| Crystal | Symmetry | System | Method | Remark | Result | measured |
|---|---|---|---|---|---|---|
| hcp Cd | P63/mmc | - | DFT-r2SCAN | - | DOS within ~0.2 eV of EF 0.264 states/eV per atom | - |
| orthorhombic ScTaAl2 | Pmn21, orthorhombic | biaxially strained by +2% in the (001) plane, cell otherwise fixed | DFT-PBEsol | - | DOS within ~0.2 eV of EF 0.644 states/eV per atom; strain-induced change in total energy 9.984 meV atom⁻¹; average of the two in-plane principal stresses (tension taken as positive) 4.294 GPa | - |
| tetragonal MnCo4Ni3 | P-4m2, tetragonal | +2% [001] uniaxial strain, lateral dimensions fixed | DFT-PBEsol | - | DOS within ~0.2 eV of EF 1.111 states/eV per atom; DOS spin polarization near EF -52.67 %; maximum local spin moment 2.993 μ_B | - |
| orthorhombic Ti2NbAl5 | Pmm2, orthorhombic | - | DFT-PBE | - | DOS within ~0.2 eV of EF 0.481 states/eV per atom | - |
| Ag3In | P-3m1 | +1.2% biaxial strain in the (0001) plane | DFT (LDA) | - | DOS within ~0.2 eV of EF 0.280 states/eV per atom; average Fermi velocity 11.36 10⁵ m/s; strain-induced change in total energy 3.159 meV atom⁻¹; average of the two in-plane principal stresses (tension taken as positive) 2.077 GPa | - |
| HfZrVTe6 | P3m1 | +4.5% uniaxial strain along [1-100], other dimensions held | DFT-PBE | - | DOS within ~0.2 eV of EF 0.476 states/eV per atom; DOS spin polarization near EF 41.71 %; maximum local spin moment 2.021 μ_B | - |
| orthorhombic Ni4Pt2Si3 | Amm2, orthorhombic | uniaxially strained by -0.5% along [010] | DFT-PBEsol | - | DOS within ~0.2 eV of EF 0.242 states/eV per atom | - |
| hexagonal LaCd2 | P6/mmm, hexagonal | - | DFT-r2SCAN | - | DOS within ~0.2 eV of EF 0.728 states/eV per atom; average Fermi velocity 5.137 10⁵ m/s | - |
| trigonal SrHg2CO | P3m1, trigonal | - | DFT-PBE | - | DOS within ~0.2 eV of EF 0.234 states/eV per atom | - |
| tetragonal La2CuGa | P4/mmm, tetragonal | - | DFT-PBE | - | DOS within ~0.2 eV of EF 0.943 states/eV per atom; average Fermi velocity 3.111 10⁵ m/s | - |
| tetragonal BaPd2P2 | P4/mmm, tetragonal | - | DFT-PBE | - | DOS within ~0.2 eV of EF 0.276 states/eV per atom | - |
| rock-salt niobium carbide | - | - | PBE+SOC | - | DOS within ~0.2 eV of EF 0.369 states/eV per atom; average Fermi velocity 7.977 10⁵ m/s; G_VRH 202.5 GPa; modulus of elasticity (Hill average) 496.5 GPa; c11 659.6 GPa; c12 122.7 GPa | shear modulus = 198 GPa (room-temperature experiment of Brown et al. 1966), Young's modulus = 580 GPa, C11 = 620 GPa (rock salt, single crystal), C12 = 200 GPa (rock salt, single crystal) |
| tetragonal Fe2CoNi | P4/mmm, tetragonal | - | revPBE | - | DOS within ~0.2 eV of EF 1.146 states/eV per atom; average Fermi velocity 2.467 10⁵ m/s; DOS spin polarization near EF -74.83 %; maximum local spin moment 2.708 μ_B | - |
| orthorhombic NiAsTe | Immm, orthorhombic | - | DFT-PBEsol | - | DOS within ~0.2 eV of EF 0.588 states/eV per atom | - |
| rhombohedral SbBNAs | R3m, rhombohedral | - | LAK | doubtful | DOS within ~0.2 eV of EF 0.208 states/eV per atom; average Fermi velocity 11.79 10⁵ m/s | - |
| Fe3Co2Pt | Cmmm | - | DFT-PBE | - | DOS within ~0.2 eV of EF 0.954 states/eV per atom; DOS spin polarization near EF -70.96 %; maximum local spin moment 2.891 μ_B | - |
| ZrTiSe4 | P-4m2 | - | DFT-PBE | doubtful | DOS within ~0.2 eV of EF 0.111 states/eV per atom | - |
| orthorhombic In2BSb3 | Imm2, orthorhombic | - | PBE+D3 | doubtful | DOS within ~0.2 eV of EF 0.076 states/eV per atom | - |
| Mn3AlC | Pm-3m | -1.6% uniaxial strain along [110] | DFT-PBE | - | DOS within ~0.2 eV of EF 0.758 states/eV per atom; DOS spin polarization near EF -41.89 %; maximum local spin moment 1.344 μ_B; strain-induced change in total energy 2.804 meV atom⁻¹; uniaxial stress (+ tensile, − compressive) -5.113 GPa | unstrained Mn3AlC (perovskite type, Pm-3m): ordered moment = 1.25 μB (for Mn) |
| hexagonal MoWN2 | P-6m2, hexagonal | - | DFT-PBE | - | DOS within ~0.2 eV of EF 0.535 states/eV per atom; average Fermi velocity 6.372 10⁵ m/s | - |
| orthorhombic FeCo2Pd | Pmm2, orthorhombic | - | LDA (VWN) | - | DOS within ~0.2 eV of EF 0.961 states/eV per atom; average Fermi velocity 2.551 10⁵ m/s; DOS spin polarization near EF -66.32 %; maximum local spin moment 2.609 μ_B | - |
| monoclinic MnFe5Sn2Ge2 | Cm, monoclinic | - | PBE+rVV10L | - | DOS within ~0.2 eV of EF 0.526 states/eV per atom; DOS spin polarization near EF -5.78 %; maximum local spin moment 2.208 μ_B | - |
| orthorhombic LiNb2O5 | Cmmm, orthorhombic | uniaxially strained by +1.5% along [010] | optB88-vdW | - | DOS within ~0.2 eV of EF 0.223 states/eV per atom; strain-induced change in total energy 2.417 meV atom⁻¹; uniaxial stress (+ tensile, − compressive) 3.667 GPa | - |
| RhO2 | I41/amd | - | DFT-r2SCAN | - | DOS within ~0.2 eV of EF 0.744 states/eV per atom | - |
| orthorhombic PdNi5Sn2 | Pmm2, orthorhombic | - | rev-vdW-DF2 | - | DOS within ~0.2 eV of EF 0.671 states/eV per atom | - |
| tetragonal ReRh | P4/mmm, tetragonal | +2% [110] uniaxial strain, lateral dimensions fixed | vdW-DF-C09 | - | DOS within ~0.2 eV of EF 0.975 states/eV per atom; average Fermi velocity 5.000 10⁵ m/s; strain-induced change in total energy 9.851 meV atom⁻¹; uniaxial stress (+ tensile, − compressive) 10.66 GPa | - |
| B2 MgAu | Pm-3m | - | DFT-PBE | - | DOS within ~0.2 eV of EF 0.289 states/eV per atom; average Fermi velocity 13.37 10⁵ m/s | - |
| tetragonal KCo2Se2 | I4/mmm, tetragonal | at 1.5 GPa | RPBE | doubtful: it relaxed to a cell whose proportions differ from the given one's by over 8% | DOS within ~0.2 eV of EF 0.785 states/eV per atom; DOS spin polarization near EF -57.86 %; maximum local spin moment 2.075 μ_B | KCo2Se2 (I4/mmm) at ambient pressure: ordered moment = 0.72 μB (single crystal, for Co, SQUID-VSM magnetisation) |
| monoclinic Co4Cu | Cm, monoclinic | -3% [100] uniaxial strain, lateral dimensions fixed | DFT-PBEsol | - | DOS within ~0.2 eV of EF 0.947 states/eV per atom; DOS spin polarization near EF -63.80 %; maximum local spin moment 1.522 μ_B; uniaxial stress (+ tensile, − compressive) -12.07 GPa | - |
| hexagonal SiGe | P63/mmc, hexagonal | - | SCAN | doubtful | DOS within ~0.2 eV of EF 0.333 states/eV per atom | - |
| orthorhombic Ag5CuSn2 | Pmm2, orthorhombic | under biaxial strain of -3% in the (010) plane | vdW-DF-cx | - | DOS within ~0.2 eV of EF 0.263 states/eV per atom; average of the two in-plane principal stresses (tension taken as positive) -3.343 GPa | - |
| Pd | Fm-3m | - | DFT-PBE | - | DOS within ~0.2 eV of EF 2.103 states/eV per atom; average Fermi velocity 2.966 10⁵ m/s; G_VRH 48.80 GPa; modulus of elasticity (Hill average) 133.4 GPa; c11 201.9 GPa; c12 148.9 GPa | shear modulus = 48.3 GPa, Young's modulus = 115 GPa, C11 = 234.1 GPa, C12 = 171 GPa (fcc, single crystal) |